DFT results

Compound  Symmetry  Case  Theory  Remark  Result  expt.
filled skutterudite PrFe$_{4}$P$_{12}$  -  -  r²SCAN+D3  -  G (polycrystalline average) 134 GPa; aggregate Young's modulus 318 GPa; aggregate Poisson's ratio 0.190; elastic stiffness coefficient c$_{11}$ 361 GPa; elastic stiffness coefficient c$_{12}$ 76.2 GPa; elastic stiffness coefficient c$_{13}$ 76.2 GPa  -
MnSO4  Cmcm  -  vdW-DF2  -  formation energy per atom -1.48 eV per atom  formation enthalpy = -1065.2 kJ/mol (orthorhombic)
marshite (copper monoiodide)  -  -  BLYP  -  optical dielectric constant 6.11  electronic permittivity = 5.5 (zincblende)
barium zinc fluoride  Cmc2$_{1}$  -  r²SCANh  -  cell volume per atom 14.7 Å³ per atom  volume = 14.79 Å³/atom (10 K, diffraction)
chalcopyrite ZnSnAs2  I-42d  -  r²SCANh  -  G (polycrystalline average) 36.9 GPa; aggregate Young's modulus 93.0 GPa; aggregate Poisson's ratio 0.259; elastic stiffness coefficient c$_{11}$ 96.3 GPa; elastic stiffness coefficient c$_{12}$ 47.9 GPa; elastic stiffness coefficient c$_{13}$ 47.7 GPa  Young's modulus = 97.7 GPa
terbium tetraboride  P4/mbm  -  r²SCAN0  -  G (polycrystalline average) 158 GPa; aggregate Young's modulus 371 GPa; aggregate Poisson's ratio 0.177; elastic stiffness coefficient c$_{11}$ 488 GPa; elastic stiffness coefficient c$_{12}$ 73.4 GPa; elastic stiffness coefficient c$_{13}$ 32.0 GPa  -
γ-disilver tungstate  Fd$\bar{3}$m  -  rVV10  -  calculated smallest direct band-gap energy E$_{g}$,dir 1.40 eV  band gap = 3.21 eV (powder, diffuse reflectance)
alpha-tricadmium diphosphide  P4$_{2}$/nmc  -  r²SCAN-L  -  formation energy per atom -0.14 eV per atom  formation enthalpy = -113 kJ/mol (298 K)
RbInS$_{2}$  C2/c  on the r2SCAN+rVV10 structure  DFT-HSE06  -  calculated band gap 3.28 eV  -
chromic bromide  R$\bar{3}$  -  revPBE  it relaxed far from the starting structure  cell volume per atom 39.7 Å³ per atom  volume = 25.74 Å³/atom (diffraction)
B20 iron monosilicide  -  -  rVV10  -  G (polycrystalline average) 140 GPa; aggregate Young's modulus 344 GPa; aggregate Poisson's ratio 0.229; elastic stiffness coefficient c$_{11}$ 378 GPa; elastic stiffness coefficient c$_{12}$ 129 GPa; elastic stiffness coefficient c$_{13}$ 129 GPa  shear modulus = 116.5 GPa (ultrasonic interferometry with synchrotron X-rays), Young's modulus = 310 GPa, C11 = 316.7 GPa (single crystal, 300 K), C12 = 112.9 GPa (single crystal, 292.8 K, ultrasonic pulse-echo)
NbCo$_{3}$  P6$_{3}$mc  -  r²SCANh  -  site-resolved spin magnetic moment of Nb 0.49 μB; site-resolved spin magnetic moment of Co 2.09 μB  -
lithium zinc phosphide  F$\bar{4}$3m  -  vdW-DF2  -  cell volume per atom 17.1 Å³ per atom  volume = 16.08 Å³/atom (diffraction)
cubic BaF2  Fm-3m  -  B3LYP  -  G (polycrystalline average) 25.1 GPa; aggregate Young's modulus 65.3 GPa; aggregate Poisson's ratio 0.302; elastic stiffness coefficient c$_{11}$ 89.3 GPa; elastic stiffness coefficient c$_{12}$ 38.0 GPa; elastic stiffness coefficient c$_{13}$ 38.0 GPa  shear modulus = 25 GPa, Young's modulus = 65.6 GPa (295 K, Hill average of single-crystal elastic constants), Poisson's ratio = 0.31 (fluorite), C11 = 89.15 GPa (fluorite, single crystal, 300 K, ultrasonic), C12 = 41.57 GPa (single crystal, 298 K)
columbite-type nickel(II) niobate  -  on the r2SCAN+U structure  LC-ωPBE  -  calculated band gap 9.38 eV  band gap = 2.2 eV (columbite-type orthorhombic)
Ce6Si4S17  P-1  -  r²SCAN+rVV10  -  cell volume per atom 23.4 Å³ per atom  volume = 23.41 Å³/atom (diffraction)